BaSc6Sb4 (space group #139) was studied in DFT-PBE, where its atomic volume equals 27 Å³/atom.

In the lab, KMgF3 (Pm-3m) shows a volume of 12.70 Å³/atom (diffraction). perovskite KMgF3 was studied in DFT (LDA), where its atomic volume equals 12 Å³/atom.

Gd5P7 (space group C2/m) was studied in DFT-r2SCAN, where its atomic volume equals 22 Å³/atom.

Within DFT-r2SCAN, Zr4Pt4Ga2SbTe (space group #82) (ISPIN = 1) is found to have an atomic volume of 21 Å³/atom.

In experiments on ZrH (P42/mmc), the volume is 13.01 Å³/atom (diffraction). Within r²SCAN+rVV10, γ-ZrH (space group #131) is found to have an atomic volume of 13 Å³/atom.

AcAsO3 (space group #11) was studied in DFT-r2SCAN, where its atomic volume equals 15 Å³/atom.

MgTiW3N6 (space group #1) was studied in DFT-r2SCAN, where its atomic volume equals 10 Å³/atom.

Ca3Be2As2S2 (space group #166) was studied in DFT-r2SCAN, where its atomic volume equals 20 Å³/atom.

Experimentally, ThAl2 (P6/mmm) has a volume of 23.13 Å³/atom (diffraction). Within r²SCAN+rVV10, AlB2-type ThAl2 is found to have an atomic volume of 23 Å³/atom.

In experiments on LaPtSn (Pnma), the volume is 23.63 Å³/atom (diffraction). NP-LaPtSn was studied in r²SCAN+rVV10, where its atomic volume equals 24 Å³/atom.

ZnSnF4 (space group #2) was studied in DFT-r2SCAN, where its atomic volume equals 14 Å³/atom.

NaCl-type ScC was studied in r²SCAN+rVV10, where its atomic volume equals 13 Å³/atom.

Within DFT-r2SCAN, Cr2Fe3GaGe (space group #65) is found to have an atomic volume of 13 Å³/atom.

Within HSE06+D3, ThZnAsN (space group #129) is found to have an atomic volume of 18 Å³/atom.

WIr2 (space group #11) was studied in DFT (LDA), where its atomic volume equals 14 Å³/atom.

Li4UO5 (space group #87) was studied in r²SCAN+rVV10, where its atomic volume equals 10 Å³/atom.

Ga3AlO6 (space group #8) was studied in DFT-r2SCAN, where its atomic volume equals 10 Å³/atom.

Ca(PF6)2 (space group #148) was studied in DFT-r2SCAN, where its atomic volume equals 13 Å³/atom.

CsIr (space group #63) was studied in DFT-PBE, where its atomic volume equals 37 Å³/atom.

As measured, Ba3MgNb2O9 (P-3m1) has a volume of 13.65 Å³/atom (diffraction). Within DFT-r2SCAN, 1:2 ordered perovskite Ba3MgNb2O9 is found to have an atomic volume of 14 Å³/atom.

Measurements on HgCl2 (Pnma) find a volume of 27.37 Å³/atom (diffraction). HgCl2 (space group #62) was studied in r²SCAN+rVV10, where its atomic volume equals 26 Å³/atom.

Within DFT-PBEsol, BaGeSi3O9 (space group P-6c2) is found to have an atomic volume of 13 Å³/atom.

Within DFT-PBE, ThPt (space group Cmcm) is found to have an atomic volume of 25 Å³/atom.

Within DFT-r2SCAN, RhIrCu2 (space group #160) is found to have an atomic volume of 13 Å³/atom.